DFT results

Ta₂Be₃ (space group Cmcm) was studied in r²SCAN, where its calculated energy band gap equals 0.0 eV. Within HSE06, AlSb₃O₆ (space group Cmc2₁) is found to have a calculated energy band gap of 4.2 eV. Ra₃Bi₂O₈ (space group R-3m) was studied in DD-r2SCANH with spin-orbit coupling, where its calculated energy band gap equals 3.7 eV. Within r2SCAN+rVV10, Ni₄Be₃Ge (space group P4/mmm) is found to have a calculated energy band gap of 0.0 eV. Within HSE06, ullmannite-type BiIrSe is found to have a calculated energy band gap of 1.2 eV. SrMg₂Sb₂ (space group P-3m1) was studied in HSE06, where its calculated energy band gap equals 1.5 eV. BiGaS3 (space group Ama2) was studied in HSE06+D3, where its calculated energy band gap equals 2.4 eV. delta-titanium mononitride was studied in r²SCAN, where its calculated energy band gap equals 0.0 eV. Measurements on it find a band gap of 0 eV (rock-salt (B1), a metal, no gap). Within HSE06, MgSn(BO₃)₂ (space group R-3) is found to have a calculated energy band gap of 5.8 eV. Ba2NbF8 (space group Cm) was studied in HSE06, where its calculated energy band gap equals 2.3 eV. Within HSE06, OsW23N48 (space group C222) is found to have a calculated energy band gap of 0.6 eV. Ba₃In₂O₆ (space group I4/mmm) was studied in an optimally tuned hybrid with spin-orbit coupling, where its calculated energy band gap equals 2.7 eV. As measured, it has a band gap of 2.8 eV (tetragonal, powder).